Calculated properties

crystal  space group  lab value  functional  calculated VBM–CBM gap [eV]
Fe8Os5Ir3Al31  Pmm2  -  HSE  0.8
γ-MnS  P63mc  -  HSE  3.9
AgCu5O3  P-3m1  -  r2SCANh  1.4
Ag2CdSiTeS3  Cm  -  DD-r2SCANH with spin-orbit coupling  1.8
AgScO2  P2/c  AgScO2 (R-3m): optical gap = 3.8 eV (powder, diffuse reflectance)  r²SCAN  2.0
ZnGa2GeO6  R3  -  HSE  4.1
Tl3LaIn6Sn6Te18  R32  -  HSE  0.7
InS  Cmce  InS (orthorhombic, Pnnm): band gap = 2.07 eV (4.2 K)  HSE  1.2
Ga4GeSiTe2  I-42m  -  r2SCAN+rVV10  0.6
ZnTa2O6  P-3  ZnTa2O6 (Pbcn): band gap = 4.36 eV  HSE  5.0
CsYO2  P6_3/mmc  -  HSE  4.2
LiSrCuSiS4  Pc  -  r²SCAN  2.7
ZnPd3Se4  P-43n  -  HSE  0.1
SrCaAuSb  P4/nmm  -  r2SCANh  1.0
Se2S  P21/c  -  r²SCAN  1.7
K2LiCoH6  Fm-3m  -  HSE  4.2
WRe2Si5  P4/mmm  -  r²SCAN  0.0
CuHgZnAlS4  I-4  -  r2SCAN+rVV10  1.2
K2BiNi2V3O12  I4_1/acd  -  r2SCAN+U  2.8
B5As4P  I-4  -  r²SCAN  1.4
Ag2MgF8  P4/mcc  -  r²SCAN  1.6
MoSe2  R3m  MoSe2 (R3m): optical gap = 1.54 eV (nanostructure, 1 layer, photoluminescence)  HSE06+D3  1.1
In8Te12S3  C2/c  -  r2SCAN+rVV10  1.3
Be2SeS  I-42d  -  HSE  3.7